{"formula": "HfNi2Ga", "sg": "Fm-3m", "xc": "LDA+SOC", "calculated electronic band gap [eV]": 0.00}
{"formula": "monoclinic ordered ZrS0.5SeTe0.5", "sg": "Pm, no. 6", "xc": "HSE12", "calculated electronic band gap [eV]": 0.50}
{"formula": "orthorhombic Rb2Li2CaZnSe4", "sg": "C222, no. 21", "xc": "HSE06", "calculated electronic band gap [eV]": 3.06}
{"formula": "trigonal Cd3SSe2", "sg": "P3m1, no. 156", "xc": "SOGGA", "calculated electronic band gap [eV]": 0.61}
{"formula": "monoclinic ordered CdSe0.75Te0.25", "sg": "Pm, no. 6", "xc": "r²SCAN", "calculated electronic band gap [eV]": 0.83}
{"formula": "monoclinic ZnInF5", "sg": "C2/c, no. 15", "xc": "r²SCAN", "calculated electronic band gap [eV]": 3.84}
{"formula": "tetragonal GeC", "sg": "P42/mnm, no. 136", "case": "lattice fixed to that of SiC", "xc": "LDA (VWN)", "calculated electronic band gap [eV]": 1.96}
{"formula": "tetragonal Cs2HfBr4I2", "sg": "I4/mmm, no. 139", "xc": "HSE06", "calculated electronic band gap [eV]": 3.67}
{"formula": "tetragonal InB3As4", "sg": "P-4m2, no. 115", "xc": "HISS", "calculated electronic band gap [eV]": 0.93}
{"formula": "hexagonal HgSnS2", "sg": "P63mc, no. 186", "xc": "rVV10", "calculated electronic band gap [eV]": 0.44}
{"formula": "Ta7Mo", "sg": "Cmmm", "case": "-2.4% biaxial strain in the (010) plane", "xc": "PBEsol", "calculated electronic band gap [eV]": 0.00}
{"formula": "Bi4S4I3Cl", "sg": "Cm", "xc": "SCAN0", "calculated electronic band gap [eV]": 2.94}
{"formula": "zinc-blende ZnSe", "sg": "F-43m", "case": "-1.5% uniaxial strain along [111]", "xc": "GLLB-SC", "calculated electronic band gap [eV]": 2.23, "experiment": "unstrained ZnSe (cubic, F-43m): band gap 2.67 eV (300 K)"}
{"formula": "hexagonal AuCu", "sg": "P-6m2, no. 187", "xc": "PBEsol+SOC", "calculated electronic band gap [eV]": 0.00}
{"formula": "orthorhombic ordered Ge0.5Si0.5O2", "sg": "Cmmm, no. 65", "case": "(001)-plane biaxial strain: -1%", "xc": "HSE06", "calculated electronic band gap [eV]": 5.42}
{"formula": "hexagonal V4AuC2P", "sg": "P-6m2, no. 187", "case": "lattice fixed to that of Ta4AuC2P", "xc": "r²SCAN+SOC", "calculated electronic band gap [eV]": 0.00}
{"formula": "monoclinic Rb4SiCN4", "sg": "C2/m, no. 12", "xc": "SCAN0", "calculated electronic band gap [eV]": 3.17}
{"formula": "orthorhombic Sr2CuAgF8", "sg": "Fmmm, no. 69", "xc": "r²SCAN", "remark": "doubtful: two programs disagree under PBEsol", "calculated electronic band gap [eV]": 1.05}
{"formula": "monoclinic ordered Mg0.25Zn0.75Te0.25Se0.75", "sg": "Pm, no. 6", "xc": "HSE06", "calculated electronic band gap [eV]": 2.10}
{"formula": "triclinic ordered KIBr0.5Cl0.5", "sg": "P1, no. 1", "xc": "r²SCAN", "calculated electronic band gap [eV]": 2.11}
{"formula": "tetragonal NbMoN", "sg": "P4/nmm, no. 129", "case": "(001)-plane biaxial strain: -1%", "xc": "HSE06", "calculated electronic band gap [eV]": 0.00}
{"formula": "orthorhombic Cs2TlCl3", "sg": "Immm, no. 71", "case": "(001)-plane biaxial strain: -1.5%", "xc": "PBEsol", "calculated electronic band gap [eV]": 3.88}
{"formula": "CuAu-type CuInS2", "xc": "OFR2", "remark": "doubtful: the gap is so narrow that the bands may be crossed or inverted", "calculated electronic band gap [eV]": 0.09, "experiment": "CuInS2 (tetragonal, I-42d): band gap 1.5 eV (direct)"}
{"formula": "rhombohedral BeCdZn2S4", "sg": "R3m, no. 160", "xc": "TPSS", "calculated electronic band gap [eV]": 1.92}
{"formula": "LiO", "sg": "P42/mnm", "case": "-2% biaxial strain in the (001) plane", "xc": "r²SCAN", "calculated electronic band gap [eV]": 3.75, "experiment": "unstrained LiO (P63/mmc): optical gap 3.0 eV (powder, 295 K, UV/Vis diffuse reflectance)"}
{"formula": "trigonal CaBiAsO6", "sg": "P312, no. 149", "case": "(11-20)-plane biaxial strain: +0.5%", "xc": "RS-DDH", "calculated electronic band gap [eV]": 3.99}
{"formula": "tetragonal NbW2Au3", "sg": "P4/mmm, no. 123", "case": "lattice fixed to that of NbW2Ir3", "xc": "HSE06", "calculated electronic band gap [eV]": 0.00}
{"formula": "CsKLi4LaAcAs4", "sg": "Cm", "xc": "HSE06", "calculated electronic band gap [eV]": 1.60}
{"formula": "In5N3P2", "sg": "R-3m", "xc": "HISS", "calculated electronic band gap [eV]": 0.00}
{"formula": "PbO2", "sg": "I4/m", "xc": "PBEsol", "calculated electronic band gap [eV]": 0.43, "experiment": "PbO2 (β, P42/mnm): optical gap 1.7 eV"}
{"formula": "trigonal Fe2Ga2S5", "sg": "P-3m1, no. 164", "case": "uniaxially strained by +2.4% along [11-20], zero transverse strain", "xc": "r²SCAN", "remark": "not the ground state; doubtful: the run may have ended in a false, metastable or unconverged electronic or spin state", "calculated electronic band gap [eV]": 0.00}
{"formula": "orthorhombic PtSi2", "sg": "Cmce, no. 64", "xc": "HSE06", "calculated electronic band gap [eV]": 0.00}